First-principles data

| compound | symmetry | system | functional | remark | volume [Å³ per atom] | measured |
|---|---|---|---|---|---|---|
| LuZr<sub>2</sub>N<sub>3</sub> | P-3m1, no. 164 | - | DFT (PBEsol) | - | 12.1 | - |
| CuY<sub>3</sub>N<sub>2</sub>S<sub>2</sub> | P-4m2, no. 115 | - | MACE-MPA-0 (machine-learned potential) | - | 20.9 | - |
| Si<sub>5</sub>C | I-4m2, no. 119 | +1.5% biaxial strain in the (001) plane | r2SCAN meta-GGA | - | 16.8 | - |
| SrLaAg<sub>2</sub>Sn<sub>2</sub> | P-3m1, no. 164 | - | SevenNet-l3i5 (machine-learned potential) | - | 28.2 | - |
| InGa<sub>5</sub>Sb<sub>6</sub> | P3m1, no. 156 | - | r2SCAN meta-GGA | - | 29.9 | - |
| Ti<sub>4</sub>CN<sub>3</sub> | P2/m, no. 10 | - | DFT (PBEsol) | - | 9.5 | - |
| ordered Cs<sub>0.75</sub>Rb<sub>1.25</sub>S | Pm, no. 6 | - | HSE06 hybrid DFT | - | 38.4 | - |
| Pb<sub>2</sub>CdSe<sub>2</sub>Te | P3m1, no. 156 | - | BEEF-vdW | - | 30.4 | - |
| NbCrN | P4/nmm, no. 129 | -1% uniaxial strain along [001] | r2SCAN meta-GGA | - | 11.0 | unstrained NbCrN (P4/nmm): volume 11.36 Å³/atom (diffraction) |
| ScZnAsO | P4/nmm, no. 129 | - | DFT (PBEsol) | - | 15.1 | - |
| In2PdNi | P4/mmm | - | DFT-LDA | - | 15.8 | - |
| NaLi<sub>2</sub>S<sub>9</sub> | Imm2, no. 44 | - | MACE-MPA-0 (machine-learned potential) | doubtful: it relaxed to a cell whose proportions differ from the given one's by over 8% | 22.1 | - |
| WTiC<sub>2</sub> | R-3m, no. 166 | - | r2SCAN meta-GGA | - | 10.2 | - |
| CaIr<sub>2</sub>SiPb | I4mm, no. 107 | - | LAK | - | 20.7 | - |
| CaSn<sub>2</sub>Se<sub>3</sub> | P-3m1, no. 164 | - | r²SCAN+SOC | - | 27.3 | - |
| Cd<sub>3</sub>HgZn<sub>2</sub>Se<sub>6</sub> | Cm, no. 8 | - | DFT-LDA | - | 25.6 | - |